Computed values

r2SCAN+U run on KVS2O8 in R-3, no. 148 finished: mean Bader effective charge QB of K = 0.91 e, mean Bader effective charge QB of V = 2.08 e, mean Bader effective charge QB of S = 4.10 e, mean Bader effective charge QB of O = -1.40 e
DFT-r2SCAN run on IrKIO6 in P312, no. 149 finished: basal-plane hole effective mass = 2.4 m_0, c-axis hole effective mass = 11 m_0
DFT-r2SCAN run on Y6C2NSe3 in C2/m, no. 12 finished: imaginary part of the dielectric constant due to interband transitions at 3 eV = 4.4, imaginary part of the dielectric constant due to interband transitions at 5 eV = 7.2
r2SCAN+rVV10 shifted to the HSE06 gap run on TaHg3Se2F6 in C2/m, no. 12 finished: calculated absorption onset relative to the band gap = 0.40 eV, photon energy at which the direct absorption coefficient reaches 10 μm⁻¹ = 0.97 eV, direct-transition absorption coefficient α(589 nm) = 12 per μm, ideal PCE at 0.5 μm absorber thickness (direct transitions only) = 8.1 %
DFT-r2SCAN run on Ca2Mg3Cu2Ga in Cm finished: electric field gradient Vzz at Ga = 5.10 ×10²¹ V/m², (Vxx − Vyy)/Vzz at the Ga site = 0.61, magnitude of CQ(Ga) = 21.1 MHz, max. NQR freq. (Ga) = 11.2 MHz
r2SCAN+rVV10 run on LaSe3 in Cmcm, no. 63 finished: La 5d projected DOS at the Fermi level (states/eV per La atom) = 0.016, La 4f projected DOS at the Fermi level (states/eV per La atom) = 0.015, Se 4p projected DOS at the Fermi level (states/eV per Se atom) = 0.21
r2SCAN shifted to the HSE06 gap run on KNaV2O6 in C2/c finished: n∞ = 1.87, optical permittivity ε_opt = 3.48, real part of the complex refractive index at 589 nm = 1.91, Δn(λ → ∞) = 0.128, birefringence at 589 nm = 0.130, Abbe no. = 25
DFT-r2SCAN run on silicon carbide in P4_2/mnm, no. 136 finished: ΔE_hull = 84 meV/atom, energy of cohesion = 6.36 eV/atom, crystallographic density Dx = 3.09 g/cc [measured: SiC (4H, P63mc): density = 3.21 g/cm³; SiC (phase not stated): cohesive energy = 1230 kJ/mol (298 K, enthalpy of atomization at 25 C)]
DFT-r2SCAN run on Y2Pt3AgGa4 in P-4m2 finished: mean Bader effective charge QB of Y = 1.83 e, mean Bader effective charge QB of Pt = -1.56 e, mean Bader effective charge QB of Ag = -0.35 e, mean Bader effective charge QB of Ga = 0.34 e
DFT-r2SCAN run on BaGe(BO3)2 in R-3 finished: basal-plane hole effective mass = 3.2 m_0, c-axis hole effective mass = 5.6 m_0
r2SCAN+rVV10 run on La4Bi2SbTe in P2/m finished: shear modulus = 31.7 GPa, E = 80.0 GPa, Poisson ratio = 0.26, crystallographic density Dx = 7.19 g/cc, B = 56.4 GPa, universal elastic anisotropy (AU) = 1.9
r2SCAN+rVV10 shifted to the HSE06 gap run on HoTlGeCl6 in P312, no. 149 finished: index of refraction at 589 nm for light polarized perpendicular to the c-axis = 1.99, refractive index for 589 nm light polarised parallel to the c-axis = 1.95
DFT-r2SCAN run on Pd3Li2P in R-3m, no. 166 finished: electric field gradient Vzz at Li = 0.00 ×10²¹ V/m², electric field gradient Vzz at P = -2.29 ×10²¹ V/m², (Vxx − Vyy)/Vzz at the P site = 0.00
DFT-r2SCAN run on NbW5 in Cmmm finished: shear modulus = 138 GPa, E = 359 GPa, Poisson ratio = 0.30, crystallographic density Dx = 17.3 g/cc, B = 294 GPa, universal elastic anisotropy (AU) = 0.08
DFT-r2SCAN run on Ru2Sr2Ge2C in C2/m, no. 12 finished: C44 = 47.4 GPa, C55 = 33.4 GPa, C66 = 44.2 GPa, C15 = -4.3 GPa, C25 = 11.6 GPa, C35 = -22.6 GPa
r2SCAN+U run on Th2S3-type titanium sesquioxide in Pnma, no. 62 finished: bulk modulus = 209 GPa [measured: bulk modulus = 296 GPa (powder, synchrotron X-ray diffraction in a diamond anvil cell)]
DFT-r2SCAN run on InSnF6 in Fm-3m finished: tin 5p occupation number per atom = 0.7, normalized first moment of the occupied Sn 5p projected density of states about EF = -7.85 eV, fluorine 2p occupation number per atom = 5.6, normalized first moment of the occupied F 2p projected density of states about EF = -6.47 eV
r2SCAN+rVV10 run on Tl5SbS6 in C2/m, no. 12 finished: electric field gradient Vzz at Sb = 1.64 ×10²¹ V/m², (Vxx − Vyy)/Vzz at the Sb site = 0.32, magnitude of CQ(Sb) = 21.6 MHz, max. NQR freq. (Sb) = 6.34 MHz
r2SCAN+U run on V4GaCu3O14 in P1, no. 1 finished: C11 = 98.4 GPa, C12 = 56.4 GPa, C13 = 57.3 GPa, C22 = 97.5 GPa, C23 = 60.9 GPa, C33 = 146 GPa
r2SCAN+rVV10 run on SnClF3 in R-3, no. 148 finished: shortest Sn–F distance = 2.03 angstrom, shortest Sn–Cl distance = 2.28 angstrom
DFT-r2SCAN run on Bi4Pd15La in P4/mmm, no. 123 finished: DOS(EF) (with SOC) = 0.57 per eV per atom
r2SCAN+rVV10 run on Ni2NbTeSe2 in P2_1/m, no. 11 finished: average interband contribution to Im(ε) in the 800–2500 nm range = 12
DFT-r2SCAN run on NiSc6Te2 in P-62m, no. 189 finished: resistivity–mean free path product along the worst axis = 43.6 ×10⁻¹⁶ Ω m², degree of spin polarization of the current = 20 %
DFT-r2SCAN run on ZnRhTi in P4mm, no. 99 finished: magnetic moment per atom = 0.00 μB/atom
DFT-r2SCAN run on RuNbAs in Pnma, no. 62 finished: magnitude of CQ(Ru) = 12.9 MHz, max. NQR freq. (Ru) = 3.75 MHz, electric field gradient Vzz at As = 1.69 ×10²¹ V/m², (Vxx − Vyy)/Vzz at the As site = 0.59, magnitude of CQ(As) = 12.7 MHz, max. NQR freq. (As) = 6.71 MHz
DFT-r2SCAN run on GaSc3N in Pm-3m, no. 221 finished: C11 = 256 GPa, C12 = 50.7 GPa, C44 = 90.2 GPa
DFT-r2SCAN run on AlZnHf6 in P4/mmm, no. 123 finished: free-carrier plasma energy without interband screening = 3.13 eV, lowest plasmon energy = 17.11 eV, negative of the ratio of the real to the imaginary part of the permittivity at 633 nm = 0.02, solar absorptance of an opaque sample = 38 %, fraction of daylight transmitted by a 10-nm-thick film = 18 %, width of the energy range where the principal components of Re ε differ in sign = 0.00 eV
r2SCAN+rVV10 run on CsNa3Sr4Cl12 in Im-3 finished: electron effective mass for density of states calculations = 0.43 m_0, Nc at room temperature = 7.1e+18 per cm³, spacing of the two lowest CBs = 1.13 eV, hole effective mass = 8.0 m_0, hole density-of-states effective mass = 12 m_0, valence-band effective DOS at room temperature = 1.1e+21 per cm³
r2SCAN+U run on GaNiTeO6 in P-31c, no. 163 finished: V/N = 10.7 Å³/atom
DFT-r2SCAN run on Co2Ir in P6/mmm finished: local magnetic moment on Co = 2.09 Bohr magnetons, local magnetic moment on Ir = 0.76 Bohr magnetons
DFT-HSE06 run on Ti4Cu3YO12 in Im-3, no. 204 finished: calculated band gap = 0.00 eV
DFT-r2SCAN run on Ru5MoV2 in Fmm2, no. 42 finished: C11 = 441 GPa, C12 = 189 GPa, C13 = 216 GPa, C22 = 449 GPa, C23 = 184 GPa, C33 = 429 GPa